## tetragonal FeNi₅Al (space group P4/mmm)
DFT-r2SCAN results
remark: not the ground state
D(E) averaged from about 0.4 eV below to about 0.4 eV above E_F: 0.878 states/eV per atom
spin polarization near E_F: -23.67 %
maximum local spin moment: 3.266 Bohr magnetons

## monoclinic NbSn₃S₂Se₆ (space group P2/m), -1.5% uniaxial strain along [001], other dimensions held
DFT (LDA) results
D(E) averaged from about 0.4 eV below to about 0.4 eV above E_F: 0.284 states/eV per atom

## orthorhombic Mg₂Ge₂P₃As (space group Amm2), P1 order with 50% unlike pairs
r²SCAN+SOC results
D(E) averaged from about 0.4 eV below to about 0.4 eV above E_F: 0.172 states/eV per atom

## monoclinic Ti₃ZrS₃Se₅ (space group Cm), at 2 GPa
rev-vdW-DF2 results
remark: doubtful: the average over energy may be far from the value at the Fermi level itself, and can even change the other way
D(E) averaged from about 0.4 eV below to about 0.4 eV above E_F: 0.317 states/eV per atom

## orthorhombic Nb₂SnMoSe₈ (space group Pmm2)
SCAN results
D(E) averaged from about 0.4 eV below to about 0.4 eV above E_F: 0.585 states/eV per atom

## trigonal Cu₂SnBi (space group P3m1)
MGGAC results
D(E) averaged from about 0.4 eV below to about 0.4 eV above E_F: 0.361 states/eV per atom

## Zr6FeCd5 (space group Immm)
DFT-HSE06 results
D(E) averaged from about 0.4 eV below to about 0.4 eV above E_F: 0.436 states/eV per atom

## hexagonal TaTi₂ (space group P6₃/mmc)
DFT-HSE06 results
D(E) averaged from about 0.4 eV below to about 0.4 eV above E_F: 0.918 states/eV per atom

## cubic Ni₂SiS₄ (space group Fd3̄m)
DFT (LDA) results
D(E) averaged from about 0.4 eV below to about 0.4 eV above E_F: 0.712 states/eV per atom

## cubic AuSnSb (space group P2₁3), +3% biaxial strain in the (001) plane
DFT-r2SCAN results
D(E) averaged from about 0.4 eV below to about 0.4 eV above E_F: 0.413 states/eV per atom
total energy per atom referenced to zero strain: 19.60 meV/atom
half-trace of the in-plane stress tensor (compression negative): 3.615 GPa

## cubic CdSb₂ (space group Pa3̄)
HSEsol results
D(E) averaged from about 0.4 eV below to about 0.4 eV above E_F: 0.538 states/eV per atom

## tetragonal Mn₂Ga₅ (space group P4/mbm), at 12 GPa
DFT-PBEsol results
D(E) averaged from about 0.4 eV below to about 0.4 eV above E_F: 0.461 states/eV per atom
spin polarization near E_F: -20.57 %
maximum local spin moment: 1.851 Bohr magnetons
experiment: Mn2Ga5 (P4/mbm) at ambient pressure: ordered moment 1.777 μB (for Mn, neutron diffraction)

## FePd9Zn2 (space group P4/mmm)
MS-B86bl results
D(E) averaged from about 0.4 eV below to about 0.4 eV above E_F: 0.809 states/eV per atom
spin polarization near E_F: -10.85 %
maximum local spin moment: 3.373 Bohr magnetons

## monoclinic Ba₃Cu₆SiGe₂ (space group C2/m), C2/m order with 56% unlike pairs
DFT-r2SCAN results
D(E) averaged from about 0.4 eV below to about 0.4 eV above E_F: 0.404 states/eV per atom
E_rel (reference: C2/m ordering, 67% unlike pairs): -0.029 meV/atom

## tetragonal HfTiSn₄Al₆ (space group I4̄2m), on the lattice of HfTiGa4Al6
DFT-r2SCAN results
D(E) averaged from about 0.4 eV below to about 0.4 eV above E_F: 0.358 states/eV per atom

## tetragonal CaCo₂Ge₂ (space group I4/mmm), on the lattice of GdCo2Ge2
MS0 results
D(E) averaged from about 0.4 eV below to about 0.4 eV above E_F: 0.360 states/eV per atom

## tetragonal Sc₂FeZn₄Ge₂ (space group I4/mmm), spins ferromagnetic
DFT-PBEsol results
D(E) averaged from about 0.4 eV below to about 0.4 eV above E_F: 0.473 states/eV per atom
spin polarization near E_F: -28.11 %
maximum local spin moment: 2.139 Bohr magnetons

## hexagonal La₂Pt₈NiPd (space group P6/mmm), +1% biaxial strain in the (10-10) plane
DFT-r2SCAN results
D(E) averaged from about 0.4 eV below to about 0.4 eV above E_F: 0.690 states/eV per atom
total energy per atom referenced to zero strain: 3.377 meV/atom
half-trace of the in-plane stress tensor (compression negative): 2.824 GPa

## MnRu5Sn6 (space group C2/m)
DFT-HSE06 results
D(E) averaged from about 0.4 eV below to about 0.4 eV above E_F: 0.342 states/eV per atom
spin polarization near E_F: -26.37 %
maximum local spin moment: 4.108 Bohr magnetons

## monoclinic Ni₃PdPt₄Sn₄ (space group Cm)
DFT-r2SCAN results
D(E) averaged from about 0.4 eV below to about 0.4 eV above E_F: 0.439 states/eV per atom

## In6S2Te7 (space group C2/m)
DFT (LDA) results
remark: doubtful: it relaxed to a cell whose proportions differ from the given one's by over 8%
D(E) averaged from about 0.4 eV below to about 0.4 eV above E_F: 0.320 states/eV per atom

## orthorhombic Co₂₁NiPt₂ (space group Immm)
DFT-PBEsol results
D(E) averaged from about 0.4 eV below to about 0.4 eV above E_F: 1.137 states/eV per atom
spin polarization near E_F: -61.14 %
maximum local spin moment: 1.744 Bohr magnetons

## rhombohedral La₃Pt₇Pd₂ (space group R3̄m)
optB88-vdW results
D(E) averaged from about 0.4 eV below to about 0.4 eV above E_F: 0.627 states/eV per atom

## Al3B3Sb4As2 (space group P3m1), -2.4% biaxial strain in the (0001) plane
DFT-HSE06 results
D(E) averaged from about 0.4 eV below to about 0.4 eV above E_F: 0.103 states/eV per atom
total energy per atom referenced to zero strain: 13.42 meV/atom
half-trace of the in-plane stress tensor (compression negative): -4.178 GPa

## Ca2ScIn9 (space group I4/mmm), on the lattice of Ca2LaIn9
DFT-r2SCAN results
D(E) averaged from about 0.4 eV below to about 0.4 eV above E_F: 0.502 states/eV per atom

## triclinic C₆H₁₄AuN₄O₁₂ (space group P1̄)
HSE06+D3(BJ) results
D(E) averaged from about 0.4 eV below to about 0.4 eV above E_F: 0.076 states/eV per atom

## tetragonal Mn₅Pt₄Au (space group P4/mmm), spins alternating (100) planes
DFT-PBEsol results
D(E) averaged from about 0.4 eV below to about 0.4 eV above E_F: 0.472 states/eV per atom
maximum local spin moment: 3.675 Bohr magnetons
total energy relative to the ferromagnetically initialized calculation: -225.9 meV per Mn atom

## SrMnNiGe2 (space group C2)
SOGGA results
D(E) averaged from about 0.4 eV below to about 0.4 eV above E_F: 0.725 states/eV per atom
spin polarization near E_F: -10.90 %
maximum local spin moment: 3.335 Bohr magnetons

## HfV6P4 (space group P-6m2)
DFT-r2SCAN results
D(E) averaged from about 0.4 eV below to about 0.4 eV above E_F: 0.789 states/eV per atom
G_Hill: 73.61 GPa
E_Hill: 197.1 GPa
C11: 302.6 GPa
C12: 191.9 GPa
C13: 140.4 GPa

## orthorhombic Co₄SSe₃ (space group Pmn2₁)
DFT-PBEsol results
D(E) averaged from about 0.4 eV below to about 0.4 eV above E_F: 0.679 states/eV per atom

## Fe6PtNi (space group P4/mmm), P4/mmm order with 67% unlike pairs
AM05 results
D(E) averaged from about 0.4 eV below to about 0.4 eV above E_F: 0.997 states/eV per atom
spin polarization near E_F: -50.38 %
maximum local spin moment: 2.696 Bohr magnetons

## trigonal PtSn₂Nb₂S₁₀ (space group P3̄m1), at 2 GPa
SG4 results
D(E) averaged from about 0.4 eV below to about 0.4 eV above E_F: 0.266 states/eV per atom